Calculated properties

Formula  Symmetry  Case  Theory  Remark  Result  observed
CdMg4O5  Cm  -  DFT (PBE)  doubtful  hole effective mass (harmonic mean over directions) 2.181 mₑ  -
zinc silicon nitride  R3m  -  LDA (VWN)  -  hole effective mass (harmonic mean over directions) 0.575 mₑ  -
TiTa2N3  P-6  -  DFT (PBE)  -  electronic DOS in a window of about ±0.2 eV centered on the Fermi energy 0.248 states/eV per atom  -
Si2C3  I-4m2  -2.4% uniaxial strain along [001]  DFT (r2SCAN)  -  average electron effective mass 0.33 mₑ  -
Ga2InSc3N6  P3m1  -3.6% isotropic strain within the (0001) plane  r²SCAN+rVV10+SOC  -  V/N 10.2 Å^3/atom  -
SnZrSr2O6  Amm2  -  rigid-ion Morse (force field)  doubtful; without LO-TO splitting  highest Γ-point phonon frequency 918 cm^-1  -
rock-salt scandium nitride  -  -  DFT (r2SCAN)  -  bulk modulus B0 215 GPa  bulk modulus 221 GPa (powder, synchrotron XRD in a diamond anvil cell to 53.9 GPa)
AlIn3Sc2N6  Fmmm  Fmmm site ordering, fraction of unlike pairs = 50%  DFT (r2SCAN)  -  energy relative to the Pmmm ordering -6.852 meV/atom  -
lead hafnate  P4mm  -  WC  -  computed Eg (direct) 2.560 eV  PbHfO3 (perovskite, Pbam): band gap 3.4 eV (optical measurement)
InBNP  R3m  -  DFT (PBEsol)  -  bulk modulus B0 136 GPa  -
Sr2HfTiO6  P4/m  +1.5% biaxial strain in the (001) plane  MACE-MPA-0 (machine-learned potential)  -  ΔE vs. the undeformed cell 5.266 meV/atom; mean in-plane stress σ∥ (positive = tensile) 4.200 GPa  -
AlBNAs  P-6m2  -0.5% isotropic strain within the (0001) plane  PBE+D3(BJ)  -  lattice parameter a 3.240 angstrom; c-axis length 6.625 angstrom; density 3.493 g/cm³; average nearest-neighbor distance ⟨dNN⟩ 1.871 angstrom; min. Al–1NN distance 1.871 angstrom; maximum distance from Al to its first-shell neighbors 1.871 angstrom  -
Sn2HfBa3O9  P4/mmm  -  DFT (PBEsol)  -  V/N 14.1 Å^3/atom  -
gallium arsenide  -  +1.5% isotropic strain within the (001) plane  MACE-MPA-0 (machine-learned potential)  without LO-TO splitting  highest Γ-point phonon frequency 243 cm^-1  unstrained GaAs (F-43m): highest zone-centre phonon 269.1 cm⁻¹ (polycrystal, 295 K, micro-Raman)
LaTi3Si4  Pm  -  DFT (r2SCAN)  -  V/N 17.8 Å^3/atom  -
Ti2PbBaO6  Fm-3m  pressurized to 8 GPa  DFT (PBEsol)  -  lattice parameter a 7.796 angstrom; density 7.516 g/cm³; average nearest-neighbor distance ⟨dNN⟩ 2.111 angstrom; min. O–1NN distance 1.949 angstrom; maximum distance from O to its first-shell neighbors 1.949 angstrom; relative volume variation -3.869 %  -
monoclinic LiVO3  C2/c  -1.5% uniaxial strain along [001]  PET-MAD-S 1.6 (machine-learned potential)  -  ΔE vs. the undeformed cell 0.671 meV/atom; σ (uniaxial, tension positive) -1.206 GPa  -
rhombohedral barium titanate  -  -1% uniaxial strain parallel to [0001]  rigid-ion Morse (force field)  doubtful  V/N 12.7 Å^3/atom  unstrained BaTiO3 (R3m): volume 12.84 Å³/atom (diffraction)
NbTaY3La3Se14  P1  -  MACE-MPA-0 (machine-learned potential)  -  bulk modulus B0 38 GPa  -
nickel monosilicide  Pmmn  -  DFT (PBEsol)  -  enthalpy of formation -0.55 eV per atom  NiSi (Pnma): formation enthalpy -86.3 kJ/mol
hcp rhenium  -  -  PET-OMAD-S (machine-learned potential)  -  V/N 14.6 Å^3/atom  volume 14.71 Å³/atom (diffraction)
SnHgLiSb2  P-4m2  -  DFT (PBEsol)  doubtful: it includes the strain energy of another functional's geometry  enthalpy of formation -0.07 eV per atom  -
MoW3Se8  Pmm2  -  GLLB-SC  -  computed Eg (direct) 1.555 eV  -
RbSn2PCl6  P4/mmm  +2.4% biaxial strain in the (100) plane, other dimensions held  SCAN  -  electronic DOS in a window of about ±0.2 eV centered on the Fermi energy 1.452 states/eV per atom  -